DFT results

In4AsSb3 (space group Amm2) was studied in DFT (PBEsol), where its ρ<sub>calc</sub> equals 5.661 g/cc, its average distance from each atom to its closest neighbor equals 2.734 Å, its unit-cell parameter a equals 4.537 Å, its b-axis lattice constant equals 9.079 Å, its unit cell dimension c equals 12.81 Å and its mean bond length at the In site for 4-fold coordination equals 2.779 Å.
C (space group R-3m) was studied in r²SCAN+rVV10, where its volume per atom equals 8.9 Å³ per atom. Experimentally, C (Fd-3m) has a volume of 5.67 Å³/atom (283 K, diffraction).
hcp Cd (10-10) (space group P6<sub>3</sub>/mmc) (7.6 Å film) was studied in DFT (PBEsol), where its work function equals 4.21 eV. In experiments on Cd (P63/mmc), the work function is 4.1 eV (value at 0 K).
Within DFT (PBEsol), In2Si2O7 (space group C2/m) is found to have a unit-cell parameter a of 6.634 Å, a b-axis lattice constant of 8.658 Å, a unit cell dimension c of 4.731 Å, a ρ<sub>calc</sub> of 4.982 g/cc, an average distance from each atom to its closest neighbor of 1.724 Å and a mean bond length at the In site for 6-fold coordination of 2.175 Å. Experiment gives In2Si2O7 (C2/m) a = 6.626, b = 8.604, c = 4.707 Å (single crystal, 300 K, single-crystal X-ray diffraction, on the paper's own axes) and a density of 5112 kg/m³, or 5.112 g/cm³.
The (10-10) surface of NiAgCu2 (space group P-3m1) (6.9 Å film) was studied in EAM (force field), where its surface energy σ equals 1.22 J m⁻².
Within DFT (PBEsol), TiVSi<sub>4</sub> (010) (space group Amm2) (3.5 Å film) is found to have a near-Fermi-level density of states (DOS, window half-width ≈ 0.2 eV) of 1.216 states/eV per atom.
Within PBEsol+D3(BJ), neutral Cu in an interstitial position (Cu<sub>i</sub>) in alpha-cristobalite SiO<sub>2</sub> (space group P4<sub>1</sub>2<sub>1</sub>2) (24-atom cell) is found to have a total spin moment per cell of 0.969 μB and a largest local magnetic moment (spin contribution) of 0.235 μB.
orthorhombic NiGe (100) (5.3 Å film) was studied in DFT (PBEsol) (remark: doubtful), where its near-Fermi-level density of states (DOS, window half-width ≈ 0.2 eV) equals 0.517 states/eV per atom.
Within r2SCAN meta-GGA, ordered In<sub>0.5</sub>Al<sub>0.5</sub>Sb (11-20) (space group P3m1) (6.7 Å film) is found to have a surface energy σ of 0.49 J m⁻².
Within optB88-vdW, CdSnAs<sub>2</sub> (11-20) (space group R-3m) (6.0 Å film) is found to have a near-Fermi-level density of states (DOS, window half-width ≈ 0.2 eV) of 0.806 states/eV per atom.
A substitutional Sn impurity (SnIn) (site 1 of 4) in In (space group I-43m) (1 in 29) was studied in DFT (PBE), where its unit-cell parameter a equals 11.74 Å, its average distance from the dopant site to its 16 nearest neighbors equals 3.639 Å and its relative variation of the volume per atom equals -0.116 %.
InGaNSb (11-20) (space group R3m) (3.9 Å film) was studied in PET-OMat-S (machine-learned potential), where its surface energy σ equals 0.21 J m⁻².
Within DFT-LDA, ordered Hg<sub>0.5</sub>Zn<sub>0.5</sub>F<sub>2</sub> (100) (space group Cmmm) (14.0 Å film) is found to have an EA of 6.88 eV.
Within DFT (PBEsol), a neutral N-site vacancy (VN) (next to 2 Nb and 4 Ti) in TiNbCN (space group P-1) (32-atom cell, from the pure elements) is found to have a ΔE<sub>f</sub> of 2.20 eV.
Se substituting for S in WMoS2Te2 (space group P-6m2) (1 in 8) was studied in DFT-LDA (remark: doubtful: it includes the strain energy of another functional's geometry), where its energy of substitution equals 0.40 eV.
Within PET-OMAD-S+D3(BJ) (machine-learned potential), a sheet of BiSbSeTe2 (space group Pm) (1 layer) is found to have a ΔH<sub>f</sub> of -0.07 eV atom⁻¹.